Calculated properties

compound; space group; system; method; remark; result; measured
ZrNi₆Al; P4/mmm; biaxially strained by -1.5% in the (110) plane; r2SCAN; without LO-TO splitting; highest optical phonon frequency at Γ 353 1/cm; -
Ba₂Pb₃SnS₆; C2; -; TASK; doubtful; mh* (harmonic average over directions) 0.510 m_e; -
NaCd₂GaSe₄; I4̄; -; LDA; doubtful: it includes the strain energy of another functional's geometry; formation energy per atom -0.63 eV per atom; -
BaCa₂I₄Br₂; C2; -; PET-MAD-S 1.6 (machine-learned potential); -; "polycrystalline transverse sound velocity 1.306 km s⁻¹; Debye characteristic temperature from elastic data 125.1 K"; -
La₂Co₅NiCu₄; Cmmm; -; PET-OMat-S (machine-learned potential); -; "polycrystalline transverse sound velocity 2.406 km s⁻¹; Debye characteristic temperature from elastic data 326.1 K"; -
GaAlN2; R-3m; -; PBEsol on HSE06 bands with spin–orbit coupling; -; "direction-averaged μe at 300 K 558.5 cm²/(V s); basal-plane electron mobility at 300 K 532.8 cm²/(V s); electron mobility (∥ c, 300 K) 609.7 cm²/(V s); 300 K hole mobility μp, avg. over crystal directions 43.06 cm²/(V s); basal-plane hole mobility at 300 K 41.22 cm²/(V s); μh along c at 300 K 46.72 cm²/(V s)"; "Al0.5Ga0.5N (alloy, P63mc): electron mobility = 33.6 cm²/(V s) (film, doped, 1.4e+18 carriers per cm³, 295 K, Hall mobility, van der Pauw Hall effect), electron mobility = 74 cm²/(V s) (film, 4.4e+18 carriers per cm³, n-type, Si-In co-doped); Al0.5Ga0.5N (alloy, wurtzite, P63mc): hole mobility = 2.7 cm²/(V s) (film, 2.2e+17 carriers per cm³, p-type, Mg-doped, on AlN/sapphire template)"
CaAgLaGa; F4̄3m; -; PBEsol+D3; -; atomic volume 24.6 Å3/atom; -
ZrFeRhGa; F4̄3m; +1.5% (001) biaxial strain, out-of-plane dimension fixed; HSE06; doubtful; theoretical smallest direct gap 0.775 eV; -
MgRhF₆; R3̄; -; PBEsol; -; "N(E) within ~0.2 eV of EF 0.836 states/eV per atom; near-EF spin polarization -96.54 %; largest on-site spin moment 0.574 μ_B"; -
Mg₆NbV₂Pb₃; C2/m; with the lattice vectors of Mg₆Ti₂NbPb₃; HSE06; -; theoretical bandgap energy 0.00 eV; -
Cr2Zn; I4/mmm; -; r2SCAN; "not the ground state; doubtful"; atomic volume 12.2 Å3/atom; -
In₅P₂As₃; Imm2; -; r2SCAN; -; "lowest q = 0 optical phonon frequency ν_opt (minus sign if imaginary) 47.91 1/cm; average lattice thermal conductivity at 300 K 35.15 W/(m K); average lattice thermal conductivity of the isotopically pure crystal at 300 K 35.23 W/(m K)"; -